Computed values

| Compound | Symmetry | Case | Theory | Remark | Calculated lowest direct bandgap [eV] | lab value |
|---|---|---|---|---|---|---|
| Al2TaNbO8 | Cm | - | HSE06@PBE | - | 5.854 | - |
| Sc2GaAlO6 | R3 | - | r2SCAN0 | - | 7.800 | - |
| CdSnO3 | C2/m | - | HSE06@PBE | - | 2.257 | CdSnO3 (Pnma): band gap 3.0 eV (powder) |
| TiSi7C8 | P3m1 | -3% biaxial strain in the (0001) plane | DFT (LDA) | - | 1.344 | - |
| Ge2N2O | Cmc2_1 | +0.8% biaxial strain in the (001) plane | HSE06@PBE | - | 4.295 | - |
| Ag2LiScCl6 | Fm-3m | at 1.5 GPa | DFT (PBE) | - | 1.718 | - |
| AlB2N3 | R32 | - | hybrid DFT (HSE06) | - | 2.525 | - |
| delafossite CuInO2 | R-3m | - | DFT (PBEsol) | - | 0.699 | - |
| Zn4Sn2SiGeN8 | P1 | -3% biaxial strain in the (001) plane, other dimensions held | PBE0@PBE | - | 3.409 | - |
| La2O3 | P6/mmm | started as P321 | hybrid DFT (HSE06) | - | 3.274 | La2O3 (C-form, Ia-3): optical gap 5.6 eV (film, onset of strong absorption, UV absorption edge) |
| ScIn2AlN4 | P4mm | - | optB88-vdW | - | 0.728 | - |
| MgZnIr4O8 | F-43m | - | TPSS | - | 0.933 | - |
| HfSnSe4 | P-3m1 | - | PBE+D3(BJ) | - | 0.953 | - |
| LaNbO4 | P-4m2 | - | r2SCAN0 | - | 4.483 | LaNbO4 (monoclinic fergusonite, C2/c): band gap 4.35 eV (powder, UV-vis diffuse reflectance) |
| Ag2S | Pn-3m | - | HSE06@PBE | - | 2.766 | Ag2S (P21/c): band gap 0.92 eV (powder, diffuse reflectance spectroscopy) |
| NaNbO3 | Amm2 | - | DFT (PBE) | - | 2.919 | NaNbO3 (Pbcm): smallest direct gap 4.45 eV (295 K, spectroscopic ellipsometry) |
| SrTiO3 | R3m | +0.75% biaxial strain in the (11-20) plane | GW (G0W0 from PBE) | - | 4.259 | unstrained SrTiO3 (cubic perovskite, Pm-3m): smallest direct gap 3.77 eV (single crystal, 300 K, spectroscopic ellipsometry) |
| HfGeSiO6 | P2 | - | HSE06@PBE | - | 6.247 | - |
| WSSe | Cm | +3% uniaxial strain along [010], other dimensions held | HSE06@PBE | - | 1.952 | WSSe (alloy, P63/mmc): optical gap 1.77 eV (1 layer, micro-photoluminescence peak) |
| La2Zr2O7 | Fd-3m | -3% uniaxial strain along [110], other dimensions held | HSE06@PBE | - | 5.593 | - |
| ScIn2AlO6 | R3 | - | hybrid DFT (HSE06) | - | 4.671 | - |
| SiCO4 | Cmmm | at 8 GPa | GW (G0W0 from PBE) | - | 3.716 | - |
| Cs2Sn2Cl3I3 | Pmmm | - | HSE06@PBE | doubtful: the step to a band edge, which was taken from another method's bands, may not hold here | 0.839 | - |
| Ba3HfTi2O9 | Cmmm | -2% uniaxial strain along [100] | DFT (PBE) | - | 2.078 | - |